First-principles data

Task: estimate the Boltzmann equation in PET-MAD, on a structure that the potential relaxed and DFT didn't result for SrZn$_2$O$_3$ (Immm) (temperature: 300).
Answer: average lattice thermal conductivity at 300 K from the Boltzmann transport equation with a machine-learned potential 4.53 W/m-K, MLIP-BTE lattice thermal conductivity κ$_L$ in the best-conducting direction at 300 K 4.96 W/m-K, lattice thermal conductivity along the least conductive direction at 300 K (BTE, machine-learned potential) 3.94 W/m-K, ratio of largest to smallest principal lattice thermal conductivity at 300 K from the phonon Boltzmann equation with a machine-learnt potential 1.26, average lattice thermal conductivity without isotope scattering at 300 K from the Boltzmann transport equation with a machine-learned interatomic potential 4.56 W/m-K and mode-averaged relative phonon linewidth ⟨Γ/ω⟩ (MLFF + BTE, 300 K) 4.87 %

Q: What does Boltzmann equation in PET-MAD, on a structure that the potential relaxed and DFT didn't give for Ca$_2$BN (P2$_1$/c) (temperature: 300) (remark: without scattering by electrons; metallic, and in good metals electrons carry most of the heat; the lattice part leaves out scattering by electrons, so may be too high)?
A: The average lattice thermal conductivity at 300 K from the Boltzmann transport equation with a machine-learned potential is 6.39 W/m-K, the MLIP-BTE lattice thermal conductivity κ$_L$ in the best-conducting direction at 300 K is 10.09 W/m-K, the lattice thermal conductivity along the least conductive direction at 300 K (BTE, machine-learned potential) is 4.30 W/m-K, the ratio of largest to smallest principal lattice thermal conductivity at 300 K from the phonon Boltzmann equation with a machine-learnt potential is 2.35, the average lattice thermal conductivity without isotope scattering at 300 K from the Boltzmann transport equation with a machine-learned interatomic potential is 6.52 W/m-K and the MLIP lattice thermal conductivity in the a direction at 300 K from the phonon BTE is 4.34 W/m-K.

Q: What does Boltzmann equation in PET-OMat, on a structure that the potential relaxed and DFT didn't give for Gd$_3$ScO$_6$ (R$\bar{3}$) (temperature: 300) (remark: without scattering by spins)?
A: The average lattice thermal conductivity at 300 K from the Boltzmann transport equation with a machine-learned potential is 7.44 W/m-K, the MLIP-BTE lattice thermal conductivity κ$_L$ in the best-conducting direction at 300 K is 7.70 W/m-K, the lattice thermal conductivity along the least conductive direction at 300 K (BTE, machine-learned potential) is 6.92 W/m-K, the ratio of largest to smallest principal lattice thermal conductivity at 300 K from the phonon Boltzmann equation with a machine-learnt potential is 1.11, the average lattice thermal conductivity without isotope scattering at 300 K from the Boltzmann transport equation with a machine-learned interatomic potential is 7.48 W/m-K and the MLIP lattice thermal conductivity in the a direction at 300 K from the phonon BTE is 7.70 W/m-K.

Q: What does Boltzmann equation in PET-MAD, on a structure that the potential relaxed and DFT didn't give for Ca$_3$CdO$_4$ (Pmmn) (temperature: 300)?
A: The average lattice thermal conductivity at 300 K from the Boltzmann transport equation with a machine-learned potential is 15.69 W/m-K, the MLIP-BTE lattice thermal conductivity κ$_L$ in the best-conducting direction at 300 K is 26.55 W/m-K, the lattice thermal conductivity along the least conductive direction at 300 K (BTE, machine-learned potential) is 9.70 W/m-K, the ratio of largest to smallest principal lattice thermal conductivity at 300 K from the phonon Boltzmann equation with a machine-learnt potential is 2.74, the average lattice thermal conductivity without isotope scattering at 300 K from the Boltzmann transport equation with a machine-learned interatomic potential is 15.92 W/m-K and the mode-averaged relative phonon linewidth ⟨Γ/ω⟩ (MLFF + BTE, 300 K) is 1.94 %.

Q: What does Boltzmann equation in PET-OMat, on a structure that the potential relaxed and DFT didn't give for Ba$_3$P$_2$O$_8$ (R$\bar{3}$m) (temperature: 300)?
A: The average lattice thermal conductivity at 300 K from the Boltzmann transport equation with a machine-learned potential is 1.37 W/m-K, the MLIP-BTE lattice thermal conductivity κ$_L$ in the best-conducting direction at 300 K is 1.64 W/m-K, the lattice thermal conductivity along the least conductive direction at 300 K (BTE, machine-learned potential) is 1.24 W/m-K, the ratio of largest to smallest principal lattice thermal conductivity at 300 K from the phonon Boltzmann equation with a machine-learnt potential is 1.32, the average lattice thermal conductivity without isotope scattering at 300 K from the Boltzmann transport equation with a machine-learned interatomic potential is 1.38 W/m-K and the mode-averaged relative phonon linewidth ⟨Γ/ω⟩ (MLFF + BTE, 300 K) is 5.13 %.

Q: What does Boltzmann equation in PET-MAD, on a structure that the potential relaxed and DFT didn't give for YN (Fm-3m) (temperature: 300)?
A: The average lattice thermal conductivity at 300 K from the Boltzmann transport equation with a machine-learned potential is 16.68 W/m-K, the MLIP-BTE lattice thermal conductivity κ$_L$ in the best-conducting direction at 300 K is 16.68 W/m-K, the lattice thermal conductivity along the least conductive direction at 300 K (BTE, machine-learned potential) is 16.68 W/m-K, the ratio of largest to smallest principal lattice thermal conductivity at 300 K from the phonon Boltzmann equation with a machine-learnt potential is 1.00, the average lattice thermal conductivity without isotope scattering at 300 K from the Boltzmann transport equation with a machine-learned interatomic potential is 16.68 W/m-K and the mode-averaged relative phonon linewidth ⟨Γ/ω⟩ (MLFF + BTE, 300 K) is 1.96 %.

Task: estimate the Boltzmann equation in PET-MAD, on a structure that the potential relaxed and DFT didn't result for GeW2O8 (P2/c) (temperature: 300).
Answer: average lattice thermal conductivity at 300 K from the Boltzmann transport equation with a machine-learned potential 8.70 W/m-K, MLIP-BTE lattice thermal conductivity κ$_L$ in the best-conducting direction at 300 K 10.00 W/m-K, lattice thermal conductivity along the least conductive direction at 300 K (BTE, machine-learned potential) 7.48 W/m-K, ratio of largest to smallest principal lattice thermal conductivity at 300 K from the phonon Boltzmann equation with a machine-learnt potential 1.34, average lattice thermal conductivity without isotope scattering at 300 K from the Boltzmann transport equation with a machine-learned interatomic potential 8.76 W/m-K and mode-averaged relative phonon linewidth ⟨Γ/ω⟩ (MLFF + BTE, 300 K) 1.39 %

Task: estimate the Boltzmann equation in PET-MAD, on a structure that the potential relaxed and DFT didn't result for silver ditungstate (Ag$_2$W$_2$O$_7$) (P$\bar{1}$) (temperature: 300).
Answer: average lattice thermal conductivity at 300 K from the Boltzmann transport equation with a machine-learned potential 1.01 W/m-K, MLIP-BTE lattice thermal conductivity κ$_L$ in the best-conducting direction at 300 K 1.29 W/m-K, lattice thermal conductivity along the least conductive direction at 300 K (BTE, machine-learned potential) 0.75 W/m-K, ratio of largest to smallest principal lattice thermal conductivity at 300 K from the phonon Boltzmann equation with a machine-learnt potential 1.71, average lattice thermal conductivity without isotope scattering at 300 K from the Boltzmann transport equation with a machine-learned interatomic potential 1.01 W/m-K and mode-averaged relative phonon linewidth ⟨Γ/ω⟩ (MLFF + BTE, 300 K) 5.10 %

Q: What does Boltzmann equation in PET-OMat, on a structure that the potential relaxed and DFT didn't give for Mn2ScO6 (P42/mnm) (temperature: 300) (remark: without scattering by electrons or spins)?
A: The average lattice thermal conductivity at 300 K from the Boltzmann transport equation with a machine-learned potential is 9.92 W/m-K, the MLIP-BTE lattice thermal conductivity κ$_L$ in the best-conducting direction at 300 K is 11.08 W/m-K, the lattice thermal conductivity along the least conductive direction at 300 K (BTE, machine-learned potential) is 9.34 W/m-K, the ratio of largest to smallest principal lattice thermal conductivity at 300 K from the phonon Boltzmann equation with a machine-learnt potential is 1.19, the average lattice thermal conductivity without isotope scattering at 300 K from the Boltzmann transport equation with a machine-learned interatomic potential is 9.93 W/m-K and the MLIP lattice thermal conductivity in the a direction at 300 K from the phonon BTE is 9.34 W/m-K.

Q: What does Boltzmann equation in PET-MAD, on a structure that the potential relaxed and DFT didn't give for cadmium indium telluride (CdIn$_2$Te$_4$) (I$\bar{4}$) (temperature: 300)?
A: The average lattice thermal conductivity at 300 K from the Boltzmann transport equation with a machine-learned potential is 2.86 W/m-K, the MLIP-BTE lattice thermal conductivity κ$_L$ in the best-conducting direction at 300 K is 3.26 W/m-K, the lattice thermal conductivity along the least conductive direction at 300 K (BTE, machine-learned potential) is 2.66 W/m-K, the ratio of largest to smallest principal lattice thermal conductivity at 300 K from the phonon Boltzmann equation with a machine-learnt potential is 1.23, the average lattice thermal conductivity without isotope scattering at 300 K from the Boltzmann transport equation with a machine-learned interatomic potential is 2.90 W/m-K and the mode-averaged relative phonon linewidth ⟨Γ/ω⟩ (MLFF + BTE, 300 K) is 1.11 %.
Experimentally, it has a thermal conductivity of 1.2 W/(m K) (300 K).

Q: What does Boltzmann equation in PET-MAD, on a structure that the potential relaxed and DFT didn't give for BeGeSbP (Cc) (temperature: 300, grain: 20)?
A: The average lattice thermal conductivity at 300 K from the Boltzmann transport equation with a machine-learned potential is 29.97 W/m-K, the MLIP-BTE lattice thermal conductivity κ$_L$ in the best-conducting direction at 300 K is 32.16 W/m-K, the lattice thermal conductivity along the least conductive direction at 300 K (BTE, machine-learned potential) is 28.76 W/m-K, the ratio of largest to smallest principal lattice thermal conductivity at 300 K from the phonon Boltzmann equation with a machine-learnt potential is 1.12, the average lattice thermal conductivity without isotope scattering at 300 K from the Boltzmann transport equation with a machine-learned interatomic potential is 31.87 W/m-K and the mode-averaged relative phonon linewidth ⟨Γ/ω⟩ (MLFF + BTE, 300 K) is 0.44 %.

Q: What does Boltzmann equation in PET-MAD, on a structure that the potential relaxed and DFT didn't give for Ba$_3$Ta$_2$O$_7$ (I4/mmm) (temperature: 300) (remark: without scattering by electrons; metallic, and in good metals electrons carry most of the heat; the lattice part leaves out scattering by electrons, so may be too high)?
A: The average lattice thermal conductivity at 300 K from the Boltzmann transport equation with a machine-learned potential is 6.87 W/m-K, the MLIP-BTE lattice thermal conductivity κ$_L$ in the best-conducting direction at 300 K is 8.24 W/m-K, the lattice thermal conductivity along the least conductive direction at 300 K (BTE, machine-learned potential) is 4.12 W/m-K, the ratio of largest to smallest principal lattice thermal conductivity at 300 K from the phonon Boltzmann equation with a machine-learnt potential is 2.00, the average lattice thermal conductivity without isotope scattering at 300 K from the Boltzmann transport equation with a machine-learned interatomic potential is 6.90 W/m-K and the MLIP lattice thermal conductivity in the a direction at 300 K from the phonon BTE is 8.24 W/m-K.

Task: estimate the Boltzmann equation in PET-MAD, on a structure that the potential relaxed and DFT didn't result for MgHgO$_2$ (R$\bar{3}$m) (temperature: 300).
Answer: average lattice thermal conductivity at 300 K from the Boltzmann transport equation with a machine-learned potential 22.48 W/m-K, MLIP-BTE lattice thermal conductivity κ$_L$ in the best-conducting direction at 300 K 29.43 W/m-K, lattice thermal conductivity along the least conductive direction at 300 K (BTE, machine-learned potential) 19.01 W/m-K, ratio of largest to smallest principal lattice thermal conductivity at 300 K from the phonon Boltzmann equation with a machine-learnt potential 1.55, average lattice thermal conductivity without isotope scattering at 300 K from the Boltzmann transport equation with a machine-learned interatomic potential 22.99 W/m-K and mode-averaged relative phonon linewidth ⟨Γ/ω⟩ (MLFF + BTE, 300 K) 2.07 %

Task: estimate the Boltzmann equation in PET-MAD, on a structure that the potential relaxed and DFT didn't result for MgGa$_2$Te$_4$ (I$\bar{4}$) (temperature: 300).
Answer: average lattice thermal conductivity at 300 K from the Boltzmann transport equation with a machine-learned potential 4.74 W/m-K, MLIP-BTE lattice thermal conductivity κ$_L$ in the best-conducting direction at 300 K 5.90 W/m-K, lattice thermal conductivity along the least conductive direction at 300 K (BTE, machine-learned potential) 4.16 W/m-K, ratio of largest to smallest principal lattice thermal conductivity at 300 K from the phonon Boltzmann equation with a machine-learnt potential 1.42, average lattice thermal conductivity without isotope scattering at 300 K from the Boltzmann transport equation with a machine-learned interatomic potential 4.85 W/m-K and mode-averaged relative phonon linewidth ⟨Γ/ω⟩ (MLFF + BTE, 300 K) 0.80 %

Q: What does Boltzmann equation in PET-MAD, on a structure that the potential relaxed and DFT didn't give for BeAl$_2$SiN$_4$ (I$\bar{4}$) (temperature: 300)?
A: The average lattice thermal conductivity at 300 K from the Boltzmann transport equation with a machine-learned potential is 125.68 W/m-K, the MLIP-BTE lattice thermal conductivity κ$_L$ in the best-conducting direction at 300 K is 131.71 W/m-K, the lattice thermal conductivity along the least conductive direction at 300 K (BTE, machine-learned potential) is 113.63 W/m-K, the ratio of largest to smallest principal lattice thermal conductivity at 300 K from the phonon Boltzmann equation with a machine-learnt potential is 1.16, the average lattice thermal conductivity without isotope scattering at 300 K from the Boltzmann transport equation with a machine-learned interatomic potential is 127.00 W/m-K and the mode-averaged relative phonon linewidth ⟨Γ/ω⟩ (MLFF + BTE, 300 K) is 0.21 %.

Q: What does Boltzmann equation in PET-MAD, on a structure that the potential relaxed and DFT didn't give for yttrium aluminum monoclinic (Y$_4$Al$_2$O$_9$) (P2$_1$/c) (temperature: 300)?
A: The average lattice thermal conductivity at 300 K from the Boltzmann transport equation with a machine-learned potential is 3.39 W/m-K, the MLIP-BTE lattice thermal conductivity κ$_L$ in the best-conducting direction at 300 K is 4.12 W/m-K, the lattice thermal conductivity along the least conductive direction at 300 K (BTE, machine-learned potential) is 2.78 W/m-K, the ratio of largest to smallest principal lattice thermal conductivity at 300 K from the phonon Boltzmann equation with a machine-learnt potential is 1.48, the average lattice thermal conductivity without isotope scattering at 300 K from the Boltzmann transport equation with a machine-learned interatomic potential is 3.39 W/m-K and the mode-averaged relative phonon linewidth ⟨Γ/ω⟩ (MLFF + BTE, 300 K) is 2.54 %.

Q: What does Boltzmann equation in PET-MAD, on a structure that the potential relaxed and DFT didn't give for In6Se7 (P21/m) (temperature: 300)?
A: The average lattice thermal conductivity at 300 K from the Boltzmann transport equation with a machine-learned potential is 0.59 W/m-K, the MLIP-BTE lattice thermal conductivity κ$_L$ in the best-conducting direction at 300 K is 0.89 W/m-K, the lattice thermal conductivity along the least conductive direction at 300 K (BTE, machine-learned potential) is 0.40 W/m-K, the ratio of largest to smallest principal lattice thermal conductivity at 300 K from the phonon Boltzmann equation with a machine-learnt potential is 2.25, the average lattice thermal conductivity without isotope scattering at 300 K from the Boltzmann transport equation with a machine-learned interatomic potential is 0.59 W/m-K and the mode-averaged relative phonon linewidth ⟨Γ/ω⟩ (MLFF + BTE, 300 K) is 6.20 %.

Task: estimate the Boltzmann equation in PET-MAD, on a structure that the potential relaxed and DFT didn't result for CaGaN (P4/nmm) (temperature: 300).
Answer: average lattice thermal conductivity at 300 K from the Boltzmann transport equation with a machine-learned potential 3.71 W/m-K, MLIP-BTE lattice thermal conductivity κ$_L$ in the best-conducting direction at 300 K 4.28 W/m-K, lattice thermal conductivity along the least conductive direction at 300 K (BTE, machine-learned potential) 2.59 W/m-K, ratio of largest to smallest principal lattice thermal conductivity at 300 K from the phonon Boltzmann equation with a machine-learnt potential 1.65, average lattice thermal conductivity without isotope scattering at 300 K from the Boltzmann transport equation with a machine-learned interatomic potential 3.77 W/m-K and mode-averaged relative phonon linewidth ⟨Γ/ω⟩ (MLFF + BTE, 300 K) 2.17 %

Task: estimate the Boltzmann equation in PET-MAD, on a structure that the potential relaxed and DFT didn't result for MgSn$_2$O$_3$ (Pnma) (temperature: 300).
Answer: average lattice thermal conductivity at 300 K from the Boltzmann transport equation with a machine-learned potential 3.60 W/m-K, MLIP-BTE lattice thermal conductivity κ$_L$ in the best-conducting direction at 300 K 5.05 W/m-K, lattice thermal conductivity along the least conductive direction at 300 K (BTE, machine-learned potential) 2.63 W/m-K, ratio of largest to smallest principal lattice thermal conductivity at 300 K from the phonon Boltzmann equation with a machine-learnt potential 1.92, average lattice thermal conductivity without isotope scattering at 300 K from the Boltzmann transport equation with a machine-learned interatomic potential 3.65 W/m-K and mode-averaged relative phonon linewidth ⟨Γ/ω⟩ (MLFF + BTE, 300 K) 2.91 %

Q: What does Boltzmann equation in PET-MAD, on a structure that the potential relaxed and DFT didn't give for CaAl$_2$SnAs$_4$ (I$\bar{4}$2m) (temperature: 300)?
A: The average lattice thermal conductivity at 300 K from the Boltzmann transport equation with a machine-learned potential is 4.33 W/m-K, the MLIP-BTE lattice thermal conductivity κ$_L$ in the best-conducting direction at 300 K is 4.84 W/m-K, the lattice thermal conductivity along the least conductive direction at 300 K (BTE, machine-learned potential) is 3.30 W/m-K, the ratio of largest to smallest principal lattice thermal conductivity at 300 K from the phonon Boltzmann equation with a machine-learnt potential is 1.47, the average lattice thermal conductivity without isotope scattering at 300 K from the Boltzmann transport equation with a machine-learned interatomic potential is 4.35 W/m-K and the mode-averaged relative phonon linewidth ⟨Γ/ω⟩ (MLFF + BTE, 300 K) is 1.31 %.

Task: estimate the Boltzmann equation in PET-MAD, on a structure that the potential relaxed and DFT didn't result for Sr$_6$GaN$_5$ (P6$_3$/mcm) (temperature: 300).
Answer: average lattice thermal conductivity at 300 K from the Boltzmann transport equation with a machine-learned potential 3.23 W/m-K, MLIP-BTE lattice thermal conductivity κ$_L$ in the best-conducting direction at 300 K 3.44 W/m-K, lattice thermal conductivity along the least conductive direction at 300 K (BTE, machine-learned potential) 3.12 W/m-K, ratio of largest to smallest principal lattice thermal conductivity at 300 K from the phonon Boltzmann equation with a machine-learnt potential 1.10, average lattice thermal conductivity without isotope scattering at 300 K from the Boltzmann transport equation with a machine-learned interatomic potential 3.27 W/m-K and mode-averaged relative phonon linewidth ⟨Γ/ω⟩ (MLFF + BTE, 300 K) 2.93 %

Q: What does Boltzmann equation in PET-MAD, on a structure that the potential relaxed and DFT didn't give for magnesia (MgO) (Fm$\bar{3}$m) (temperature: 300)?
A: The average lattice thermal conductivity at 300 K from the Boltzmann transport equation with a machine-learned potential is 53.96 W/m-K, the MLIP-BTE lattice thermal conductivity κ$_L$ in the best-conducting direction at 300 K is 53.96 W/m-K, the lattice thermal conductivity along the least conductive direction at 300 K (BTE, machine-learned potential) is 53.96 W/m-K, the ratio of largest to smallest principal lattice thermal conductivity at 300 K from the phonon Boltzmann equation with a machine-learnt potential is 1.00, the average lattice thermal conductivity without isotope scattering at 300 K from the Boltzmann transport equation with a machine-learned interatomic potential is 62.68 W/m-K and the mode-averaged relative phonon linewidth ⟨Γ/ω⟩ (MLFF + BTE, 300 K) is 0.70 %.
Experiment gives it a thermal conductivity of 60 W/(m K) (295 K).

Q: What does Boltzmann equation in PET-MAD, on a structure that the potential relaxed and DFT didn't give for BaZn$_2$Sb$_2$ (Pnma) (temperature: 300)?
A: The average lattice thermal conductivity at 300 K from the Boltzmann transport equation with a machine-learned potential is 1.11 W/m-K, the MLIP-BTE lattice thermal conductivity κ$_L$ in the best-conducting direction at 300 K is 1.59 W/m-K, the lattice thermal conductivity along the least conductive direction at 300 K (BTE, machine-learned potential) is 0.85 W/m-K, the ratio of largest to smallest principal lattice thermal conductivity at 300 K from the phonon Boltzmann equation with a machine-learnt potential is 1.88, the average lattice thermal conductivity without isotope scattering at 300 K from the Boltzmann transport equation with a machine-learned interatomic potential is 1.12 W/m-K and the mode-averaged relative phonon linewidth ⟨Γ/ω⟩ (MLFF + BTE, 300 K) is 2.49 %.
When it is measured, the thermal conductivity is 1.6 W/(m K) (295 K, less the electrons' part, room-temperature lattice thermal conductivity).

Task: estimate the Boltzmann equation in PET-MAD, on a structure that the potential relaxed and DFT didn't result for aluminum trifluoride (AlF$_3$) (R$\bar{3}$c) (temperature: 300).
Answer: average lattice thermal conductivity at 300 K from the Boltzmann transport equation with a machine-learned potential 19.59 W/m-K, MLIP-BTE lattice thermal conductivity κ$_L$ in the best-conducting direction at 300 K 24.36 W/m-K, lattice thermal conductivity along the least conductive direction at 300 K (BTE, machine-learned potential) 17.20 W/m-K, ratio of largest to smallest principal lattice thermal conductivity at 300 K from the phonon Boltzmann equation with a machine-learnt potential 1.42, average lattice thermal conductivity without isotope scattering at 300 K from the Boltzmann transport equation with a machine-learned interatomic potential 19.59 W/m-K and mode-averaged relative phonon linewidth ⟨Γ/ω⟩ (MLFF + BTE, 300 K) 1.10 %
Measurements on AlF3 (phase not stated) find a thermal conductivity of 0.31 W/(m K) (cross-plane, 0.194-0.544 um film on sapphire).